Simulation summary

compound & space group & case & method & remark & result & experimental value \\
\hline
aluminium nitride (AlN) & - & - & HSE03 & - & computed smallest direct gap 5.304 eV & band gap = 6.23 eV (300 K) \\
InTe & P63/mmc & - & PET-MAD-S 1.6 (machine-learned potential) & doubtful: it includes the strain energy of another functional's geometry & energy relative to the R3m structure 136.1 meV/atom & - \\
dicopper sulfide (Cu$_{2}$S) & I4$_{1}$/amd & (001) plane strained biaxially by +1.5% & DFT-LDA & - & density of states within about 0.2 eV of the Fermi level 0.057 states/eV per atom & - \\
BiSbSe$_{3}$ & Cc & (100) plane strained biaxially by -1% & GGA-PBE & - & lattice constant a 10.96 Å; lattice constant b 7.884 Å; lattice constant c 7.241 Å; density 6.250 g/cm³; mean distance to the nearest neighbour 2.722 Å; shortest distance from Sb to its first shell of neighbours 2.677 Å & - \\
tin(IV) oxide (SnO$_{2}$) & P6$_{2}$22 & fixed TiO$_{2}$ cell & HSE & - & computed band gap 3.82 eV & unstrained SnO2 (P42/mnm): band gap = 3.47 eV (298 K) \\
Ga$_{2}$NAs & Cm & biaxially strained by +1% in the (001) plane, cell otherwise fixed & GGA-PBEsol & - & density of states within about 0.4 eV of the Fermi level 0.085 states/eV per atom; energy relative to the unstrained cell 2.251 meV/atom; mean in-plane stress, positive in tension 2.205 GPa & - \\
Nb$_{4}$P$_{2}$O & P$\bar{6}$m2 & - & GGA-PBE & - & density of states within about 0.2 eV of the Fermi level 0.471 states/eV per atom & - \\
GaAl2N3 & Immm & +1% biaxial strain in the (001) plane & GGA-PBE & - & lowest optical phonon at the zone centre (negative if imaginary) 178.6 cm⁻¹; mean electronic relative permittivity 6.136; long-wavelength refractive index (mean over directions) 2.477 & GaAl2N3 (alloy, P63mc): refractive index = 2.174 (film, in the basal plane, prism coupling at 632.8 nm) \\
HfTaPtZn & P4mm & - & r²SCAN & - & computed band gap 0.00 eV & - \\
ZrTiGe$_{2}$ & Pmma & - & GGA-PBEsol & - & volume 17.2 Å³/atom & - \\
AuAgPb$_{2}$ & Fm$\bar{3}$m & - & GGA-PBEsol & - & volume 22.8 Å³/atom & - \\
GeSb2S4 & R3m & +1% uniaxial strain along [0001], other dimensions held & r2SCAN+rVV10 & - & mean distance to the nearest neighbour 2.641 Å; shortest distance from Sb to its first shell of neighbours 2.643 Å; longest distance from Sb to its first shell of neighbours 2.899 Å & - \\